C₂H₆Mg in No. 14, cell parameters taken from C₂H₆Zn; DFT-LDA; CBM effective mass 0.59 mₑ
NaMoF₆ in No. 225; r2SCAN+rVV10; electron spin polarization in an energy window around EF 100 %; maximum site-projected spin moment 0.887 μ_B
ordered CdS₀.₈Se₀.₂ in No. 160, -0.5% (0001) biaxial strain; r2SCAN meta-GGA; computed band-gap energy 1.16 eV
ordered PbS₀.₂₅Se₀.₂₅Te₀.₅ in No. 74, ordered, space group Imma, 62% unlike pairs; PET-OMat-S (machine-learned potential); highest Γ-point phonon frequency of the simulation cell 148.3 cm^-1; relative energy vs. Cmmm ordering -8.928 meV atom⁻¹
ZnSc₄As₄S in No. 160; r2SCAN meta-GGA; computed band-gap energy 1.56 eV
VAu in P4/mmm; r2SCAN meta-GGA; V/N 15.2 Å³ per atom
Zr3RuZn2 in P4/mmm; DFT (PBEsol); V/N 17.5 Å³ per atom
Li₂Ba₇Sn₂P₁₂O₄₀ in No. 2; vdW-DF-cx; V/N 13.9 Å³ per atom
Fe₂Rh₅Cu in No. 139; MACE-MPA-0 (machine-learned potential); E_f -0.01 eV/atom
GaAl2P3 in Cc; HSE06 hybrid DFT; V/N 20.4 Å³ per atom
Li₂CdPbO₄ in No. 74, ordered, space group Imma, 62% unlike pairs; MS0 (remark: doubtful: it includes the strain energy of another functional's geometry); E_f -1.29 eV/atom
PbGe₂SeTe₂ in No. 8; r2SCAN meta-GGA; computed band-gap energy 0.59 eV
SnAsO₄ in No. 119; DFT (PBEsol); V/N 13.0 Å³ per atom
HfFe2Pd9 in P4/mmm; PET-OMat-S (machine-learned potential); wavenumber of the lowest-lying optical phonon at the Brillouin zone centre (negative if imaginary) 72.77 cm^-1
InTa₃Bi₅ in No. 191; DFT (PBEsol); V/N 27.9 Å³ per atom
Nd2MnRePb2 in P-4m2; PET-OMat-S (machine-learned potential); V/N 25.3 Å³ per atom
Sc₄RuCo in No. 97; r2SCAN+SOC; N(E) within ~0.2 eV of EF 0.927 states/eV per atom
ordered Sn₀.₂₅Ge₀.₇₅Se₀.₇₅Te₀.₂₅ in No. 38; mBJ; onset energy of strong light absorption (abs. coeff. 10/μm) 1.032 eV; reflectivity R(λ = 589 nm) 64.84 %; real part of the complex refractive index at 589 nm 5.141; extinction coefficient at 589 nm 4.558; real part of the complex refractive index at 193 nm 1.270; extinction coefficient at 193 nm 1.930
AlGaNb2O8 in Cm, +0.5% uniaxial strain along [001]; DFT (PBEsol) (remark: doubtful); hole effective mass mh* harmonically averaged over directions 2.680 mₑ
Ni₃Fe in No. 139; r2SCAN+rVV10 (remark: doubtful: the average over energy may be far from the value at the Fermi level itself, and can even change the other way); N(E) within ~0.2 eV of EF 0.856 states/eV per atom
SrTaB₄ in No. 191; SOGGA; computed band-gap energy 0.00 eV
K₂Ag₃Br₅ in No. 12; r2SCAN meta-GGA; average first-shell bond length around the Ag site 2.829 Å
Zr₂PdMn₃Al₂ in No. 156, +1.6% (101̄0) biaxial strain; r2SCAN meta-GGA (remark: doubtful); energy relative to the unstrained structure 5.266 meV atom⁻¹; average of the two in-plane principal stresses (tension taken as positive) 3.028 GPa
Co₂C in No. 58, [100] axis strained uniaxially by -2.25%; DFT (PBEsol); V/N 8.7 Å³ per atom [experiment: unstrained Co2C (Pnnm): volume 9.38 Å³/atom (diffraction)]
Co₇Al in No. 225, +0.8% (001) biaxial strain; SevenNet-l3i5 (machine-learned potential); V/N 11.1 Å³ per atom
Pt₃Pd₂In in No. 70, -3% (001) biaxial strain; r2SCAN meta-GGA (remark: doubtful); energy relative to the unstrained structure 23.07 meV atom⁻¹
HfGe₂SiO₈ in No. 65; MACE-MPA-0 (machine-learned potential) (remark: without LO-TO splitting); highest phonon wavenumber at q = 0 (without LO–TO splitting) 852 cm^-1
cubic BaZrO₃ in No. 221, -3% (110) biaxial strain; SevenNet-l3i5+D3(BJ) (machine-learned potential); energy relative to the unstrained structure 27.30 meV atom⁻¹; average of the two in-plane principal stresses (tension taken as positive) -10.08 GPa
C₅FeO₅ in No. 15, pressure: 2 GPa; r2SCAN+rVV10; V/N 13.2 Å³ per atom [experiment: C5FeO5 (C2/c) at ambient pressure: volume 16.01 Å³/atom (diffraction)]
Pb₇Si₄C₃ in No. 160; r2SCAN meta-GGA; N(E) within ~0.4 eV of EF 0.285 states/eV per atom
GdZn2SiGe in P4/nmm; r2SCAN meta-GGA (remark: doubtful: it includes the strain energy of another functional's geometry); relative energy vs. P4/mmm ordering 7.554 meV atom⁻¹
Ir3Au2 in R-3m; PET-OMat-S (machine-learned potential); VRH shear modulus G 75.24 GPa; Young's modulus (Voigt–Reuss–Hill average) 203.6 GPa; elastic constant C11 374.3 GPa; elastic constant C12 175.8 GPa; elastic constant C13 170.9 GPa; elastic constant C33 305.7 GPa